DFT (PBE) run on hexagonal Ag5 Sr1 [P6/mmm, #191] (remark: doubtful) finished: density of states at the Fermi level = 0.406 states/eV per atom
LAK run on orthorhombic Cu1 Ir1 Mo2 [Pmm2, #25] finished: density of states at the Fermi level = 0.645 states/eV per atom, mean Fermi velocity = 4.332 10⁵ m/s
GFN1-xTB (tight binding) run on trigonal Mo1 Nb1 S1 Se3 [P3m1, #156], ε_biax = -1.5% in the (0001) plane finished: density of states at the Fermi level = 0.952 states/eV per atom, energy relative to the unstrained cell = 3.505 meV/atom, mean in-plane stress, positive in tension = -2.232 GPa
DFT (PBE) run on NiCuAl [P3m1], +1.2% biaxial strain in the (10-10) plane finished: density of states at the Fermi level = 0.508 states/eV per atom, mean Fermi velocity = 5.182 10⁵ m/s, mean in-plane stress, positive in tension = 2.655 GPa
PBE+D3(BJ) run on rhombohedral yttrium monochloride (YCl) [R-3m, #166], cell parameters taken from ZrCl finished: density of states at the Fermi level = 1.169 states/eV per atom, mean Fermi velocity = 1.673 10⁵ m/s
revTPSS run on Pb2GeSn [P3m1], at 4 GPa (remark: doubtful) finished: density of states at the Fermi level = 0.209 states/eV per atom, mean Fermi velocity = 5.299 10⁵ m/s
DFT (r2SCAN) run on hexagonal Ge1 Sn1 [P63/mmc, #194], at a pressure of 4.5 GPa (remark: doubtful) finished: density of states at the Fermi level = 0.509 states/eV per atom
AM05 run on hexagonal Co1 Sb6 Se2 [P-62m, #189], cell parameters taken from CoSb6Te2 finished: density of states at the Fermi level = 0.615 states/eV per atom
DFT (PBE) run on CSi3 [P-4m2] finished: density of states at the Fermi level = 0.105 states/eV per atom
DFT (PBEsol) run on Ti3Co3Ge2Si [P-62m] finished: density of states at the Fermi level = 0.924 states/eV per atom, spin polarisation near the Fermi level = -3.72 %, largest spin moment on one atom = 0.090 μB
PBE+D3(BJ) run on monoclinic NbTe2 [C2/m], at 3 GPa finished: density of states at the Fermi level = 0.398 states/eV per atom
DFT (PBE) run on NiPt [P-6m2], on the lattice of NiAg finished: density of states at the Fermi level = 1.936 states/eV per atom, spin polarisation near the Fermi level = -78.26 %, largest spin moment on one atom = 0.824 μB [experimental value: unstrained Ni0.5Pt0.5 (alloy, Fm-3m): ordered moment = 0.28 μB (for Ni, magnetic diffuse neutron scattering)]
rSCAN run on cubic manganese (Mn) [Im-3m, #229] finished: density of states at the Fermi level = 1.889 states/eV per atom, mean Fermi velocity = 3.649 10⁵ m/s
DFT (r2SCAN) run on alpha-Sn [Fd-3m] finished: density of states at the Fermi level = 0.011 states/eV per atom
DFT-LDA run on tetragonal As1 Bi1 O6 Pb2 [P4/mmm, #123] finished: density of states at the Fermi level = 0.185 states/eV per atom
DFT-LDA run on Ta2Si [I4/mcm], +2% biaxial strain in the (100) plane finished: density of states at the Fermi level = 0.523 states/eV per atom, energy relative to the unstrained cell = 13.26 meV/atom, mean in-plane stress, positive in tension = 6.768 GPa
AM05 run on trigonal As1 Ga1 In1 N1 [P3m1, #156], uniaxial [1-100] strain of +3.6% finished: density of states at the Fermi level = 0.283 states/eV per atom, energy relative to the unstrained cell = 1.706 meV/atom, uniaxial stress, positive in tension = 0.619 GPa
DFT (PBEsol) run on Cs2LiTiF6 [Fm-3m], at 3 GPa finished: density of states at the Fermi level = 1.357 states/eV per atom, spin polarisation near the Fermi level = 100 %, largest spin moment on one atom = 0.886 μB
DFT (PBEsol) run on RuCuAl2 [P4/mmm] finished: density of states at the Fermi level = 0.308 states/eV per atom, mean Fermi velocity = 6.474 10⁵ m/s
DFT (PBEsol) run on cubic gold (Au) [Im-3m, #229] finished: density of states at the Fermi level = 0.286 states/eV per atom, mean Fermi velocity = 14.07 10⁵ m/s, elastic constant C11 = 168.1 GPa, elastic constant C12 = 178.2 GPa, elastic constant C44 = 72.51 GPa
DFT (PBE) run on ZrNbN2 [P3m1] finished: density of states at the Fermi level = 0.809 states/eV per atom, mean Fermi velocity = 2.683 10⁵ m/s
LDA+U run on CaCu5-type GdCu5, biaxially strained by +2% in the (0001) plane, cell otherwise fixed finished: density of states at the Fermi level = 0.622 states/eV per atom, spin polarisation near the Fermi level = 14.51 %
r²SCAN+D4 run on SbAuS3 [R3c], at 0.5 GPa finished: density of states at the Fermi level = 0.411 states/eV per atom
DFT-LDA run on YNbC2 [R-3m] finished: density of states at the Fermi level = 0.173 states/eV per atom, mean Fermi velocity = 5.228 10⁵ m/s
DFT (r2SCAN) run on orthorhombic Ba1 O6 Sr1 Ta2 [Amm2, #38], at a pressure of 4 GPa (remark: doubtful) finished: density of states at the Fermi level = 0.241 states/eV per atom
DFT (PBEsol) run on hcp aluminum finished: density of states at the Fermi level = 0.418 states/eV per atom
DFT (r2SCAN) run on cubic Ru1 Si2 [Fm-3m, #225] finished: density of states at the Fermi level = 0.793 states/eV per atom
optB88-vdW run on NiAs-type PtSn [P63/mmc, #194] finished: density of states at the Fermi level = 0.391 states/eV per atom, mean Fermi velocity = 9.304 10⁵ m/s
DFT (PBEsol) run on rhombohedral As1 Ga1 In1 Sb1 [R3m, #160], biaxially strained by +3% in the (10-10) plane, cell otherwise fixed finished: density of states at the Fermi level = 0.116 states/eV per atom, energy relative to the unstrained cell = 17.93 meV/atom, mean in-plane stress, positive in tension = 3.126 GPa
DFT (PBE) run on Mn3CoNi2P3 [Amm2] finished: density of states at the Fermi level = 0.468 states/eV per atom, spin polarisation near the Fermi level = -59.27 %, largest spin moment on one atom = 2.568 μB
DFT (PBE) run on hexagonal C1 P2 Sc2 Zn2 [P-6m2, #187], ε_biax = -3.6% in the (0001) plane finished: density of states at the Fermi level = 0.186 states/eV per atom, energy relative to the unstrained cell = 34.56 meV/atom, mean in-plane stress, positive in tension = -9.529 GPa
DFT (PBEsol) run on cubic Al1 C1 In1 [F-43m, #216] finished: density of states at the Fermi level = 0.282 states/eV per atom